BaAlGeH (P3m1) (at 8 GPa) was studied in PET-MAD-S 1.6 (machine-learned potential), where its volume per atom equals 19 A^3/atom. Experiment gives BaAlGeH (P3m1) at ambient pressure a volume of 21.32 Å³/atom (300 K, diffraction).
Within PET-OMat-S (machine-learned potential), T2-MgAl2C2 (P-3m1) is found to have a volume per atom of 12 A^3/atom. Experiment gives it a volume of 11.49 Å³/atom (298 K, diffraction).
Within DFT (PBEsol), alpha-elemental tantalum (-1% biaxial strain in the (001) plane) is found to have a volume per atom of 18 A^3/atom. Experiment gives unstrained Ta (Im-3m) a volume of 18.01 Å³/atom (diffraction).
Within PET-OMAD-S (machine-learned potential), delafossite CuInO2 (R-3m) is found to have a volume per atom of 14 A^3/atom. Measurements on it find a volume of 13.60 Å³/atom (diffraction).
rocksalt zirconium monoboride was studied in DFT (PBE), where its volume per atom equals 15 A^3/atom.
2H-SnS2 (P-3m1) (at 1 GPa) was studied in r²SCAN+D3(BJ), where its volume per atom equals 22 A^3/atom.
Within DFT (PBE), cubic NaO4Cl is found to have a volume per atom of 17 A^3/atom. In experiments on NaO4Cl (F-43m), the volume is 15.88 Å³/atom (diffraction).
AlMo (Cmmm) was studied in DFT-LDA, where its volume per atom equals 15 A^3/atom.
Within DFT (PBEsol), CaCuP (P63/mmc) is found to have a volume per atom of 18 A^3/atom.
Within DFT (PBEsol), B2 rhodium aluminide is found to have a volume per atom of 13 A^3/atom.
HfNb3C4 (Pm-3m) was studied in DFT (PBE), where its volume per atom equals 12 A^3/atom.
TaReMoP3 (P-6) was studied in PET-OMAD-S (machine-learned potential), where its volume per atom equals 14 A^3/atom.